## TaRuO4 (Cmmm)
PET-OMat-S (machine-learned potential) results
bulk modulus: 215 GPa

## CsCl-type RbI, (001)-plane biaxial strain: +2%
PET-MAD-S 1.6+D3(BJ) (machine-learned potential) results
volume: 43.3 Å³/atom
lab value: unstrained RbI (Fm-3m): volume 49.21 Å³/atom (diffraction)